Simulation summary

[r2SCAN+rVV10] Ac2Th5Si12 (space group P6/mmm, No. 191): net spin moment = 0.00 Bohr magnetons per atom
[our DFT code (r2SCAN)] 10^19.28 cm⁻³ Be-doped GaAs from growth at 550 °C and anion share 0.7 (remark: in holes, at the solubility limit): common logarithm of the doping limit per cubic centimetre = 20.22
[r2SCAN, with faces that PET-OMat relaxed and DFT didn't] AgRhF4 (space group P21/c, No. 14): nanoparticle formation energy at a size of 5 nm, from slabs relaxed only with a machine-learned interatomic potential = -1.556 eV/atom
[r²SCAN] ZrSnW2S6 (space group P63/m, No. 176): volume = 21.2 Å3/atom
[r²SCAN] hcp elemental lead: E_form = 0.01 eV/atom
[r²SCAN] La3Ru7B2 (space group R-3m, No. 166): net spin moment = 0.21 Bohr magnetons per atom
[our DFT code (PBEsol)] Si: silicon with 2 B added and 3 Si removed, in charge state −1, structure a55734: energy change from the start = 0.02 eV
[effective-mass theory with HSE06 parameters and dopant level, in ionisation statistics] silicon doped with 5×10¹⁶ cm⁻³ bismuth and strained by −0.2%: temperature at which carriers freeze out = 132 K
[r²SCAN] barium aluminum pentafluoride (space group P21, No. 4): volume = 13.3 Å3/atom [experimental value: BaAlF5 (P212121): volume 13.55 Å³/atom (diffraction)]
[r2SCAN+rVV10] Tl2AgTaTe4 (space group I-42m, No. 121): calculated density = 7.93 g cm⁻³, energy above the convex hull of competing phases = 27 meV per atom, cohesive energy per atom = 3.58 eV/atom
[VASP (PBEsol)] RuAl (B2) at Al richness 0.32: mean surface energy = 1.89 J m-2, contribution of the dominant facets to the total surface area = 90.8 %, work-function variation = 393 meV
[evGW0 from r2SCAN] KNaSc2O4 (space group R-3m, No. 166): Eg^dir (evGW₀) = 7.39 eV